Calculated properties

According to DFT-r2SCAN, Mg4ZnS3Se2 (Cm) has a hole effective mass (harmonic mean over directions) of 0.881 m_e.
At the DFT-PBEsol level, a sheet of Sb3GaSe3STe2 (remark: doubtful) shows an electron affinity of 4.69 eV.
At the DFT-r2SCAN level, a platinum substitutional in palladium (Pd) (1 in 27) (remark: doubtful: it includes the strain energy of another functional's geometry) shows an energy of substitution of -0.12 eV.
According to DFT-PBEsol, Fe2Ni4LiZnAl4 (Pm) has a calculated bandgap energy of 0.00 eV.
According to HSE06@PBE, Mo2S3Se (Cm) has a calculated bandgap energy of 1.31 eV. Experiment gives Mo2S3Se (alloy, P63/mmc) an optical gap of 1.79 eV (1 layer, photoluminescence).
According to SevenNet-l3i5 (machine-learned potential), monoclinic Hf5N5S2 (#12) has a mean atomic volume of 14.5 A^3/atom.
At the DFT-PBE level, rhombohedral GaInO3(0001) surface (#148) (19.1 Å film) shows an electron affinity of 4.55 eV.
According to HSE06@PBE, NaLiAl2O4 (C2/m) has a calculated minimum direct band gap of 7.437 eV.